Simulation summary

* NiCdC6N6 (Fm-3m): HSE06 average volume per atom 22 Å^3/atom
* Hf2PdN (Cmcm, no. 63): SevenNet-l3i5 (machine-learned potential) average volume per atom 15 Å^3/atom
* Pt10PbSi (Pmmm): r²SCAN+rVV10 average volume per atom 15 Å^3/atom
* InGaAl4Sb4P2 (Cm, no. 8): r2SCAN average volume per atom 27 Å^3/atom
* Ta2TiSiC4 (P3m1, no. 156): HSE06 average volume per atom 13 Å^3/atom
* ZrSi3O8 (Cmmm): rigid-ion Morse (force field) average volume per atom 9 Å^3/atom
* Au2ZnSnS4 (P-42c): MACE-MPA-0 (machine-learned potential) average volume per atom 23 Å^3/atom
* TaNi6Ga (P4/mmm, no. 123): r2SCAN average volume per atom 12 Å^3/atom
* U2Ni3Al (P63/mmc, no. 194), ε_[11-20] = +0.8%, uniaxial: r2SCAN (remark: doubtful) average volume per atom 15 Å^3/atom
* MgLa3O (Pm-3m, no. 221), external pressure of 1 GPa: r2SCAN average volume per atom 26 Å^3/atom
* C2H12F6N6Ti (C2/m, no. 12), -1.2% biaxial strain parallel to (001): HSE06+D3 average volume per atom 10 Å^3/atom
* Ta2Ru (C2/m, no. 12): PET-OMat-S (machine-learned potential) average volume per atom 17 Å^3/atom
* TaV2Ni6Mg3 (Cmmm, no. 65): r2SCAN average volume per atom 13 Å^3/atom
* MnPd3Ag4 (Immm), spins alternating (110) planes: r2SCAN average volume per atom 16 Å^3/atom
* Ti8AgAuGa6 (I4/mmm, no. 139): PBEsol average volume per atom 15 Å^3/atom
* Sr3Al2Ge2 (Immm, no. 71), -0.75% biaxial strain parallel to (100): r2SCAN average volume per atom 28 Å^3/atom
* Ta5Ni (Cmmm): PBEsol average volume per atom 16 Å^3/atom
* CO2 (Pa-3): rev-vdW-DF2 average volume per atom 14 Å^3/atom [experiment: volume = 14.82 Å³/atom (150 K, diffraction)]
* CSe2 (Pbcn), at 6 GPa: HSE06+D3(BJ) average volume per atom 20 Å^3/atom
* Ti2IrPtCu2Al2 (P-4m2, no. 115): SG4 average volume per atom 14 Å^3/atom
* Co3CuAl4 (P2/m, no. 10): PBEsol average volume per atom 12 Å^3/atom
* TaW2 (Cmmm, no. 65): PBEsol average volume per atom 16 Å^3/atom
* MgZn3SeSTe2 (Cm, no. 8): r2SCAN average volume per atom 26 Å^3/atom
* MgZnTe2O8 (P2): CHGNet 0.3.0 (machine-learned potential) average volume per atom 12 Å^3/atom
* antipolar orthorhombic HfO2, ε_[100] = +2%, uniaxial: r2SCAN average volume per atom 11 Å^3/atom [experiment: unstrained HfO2 (Pbca): volume = 11.04 Å³/atom (diffraction)]
* Nb3Sb (Pm-3n), +2% uniaxial strain along [001]: r2SCAN average volume per atom 19 Å^3/atom [experiment: unstrained Nb3Sb (Pm-3n): volume = 18.19 Å³/atom (diffraction)]
* Bi2Ge2O7 (Fd-3m): r2SCAN average volume per atom 12 Å^3/atom
* Sn4Ge5Si5 (R3m, no. 160), +2% biaxial strain parallel to (0001): PET-OMat-S (machine-learned potential) average volume per atom 27 Å^3/atom
* Sb5Ga3As8 (Pmm2, no. 25): r2SCAN average volume per atom 28 Å^3/atom
* YTe (P-6m2, no. 187): MACE-MPA-0 (machine-learned potential) average volume per atom 29 Å^3/atom [experiment: YTe (Fm-3m): volume = 28.30 Å³/atom (diffraction)]
* ZnNbF6 (Fm-3m), -1.5% biaxial strain in the (001) plane: optB86b-vdW average volume per atom 16 Å^3/atom
* ZrHf2SeS5 (Cm, no. 8): rev-vdW-DF2 average volume per atom 23 Å^3/atom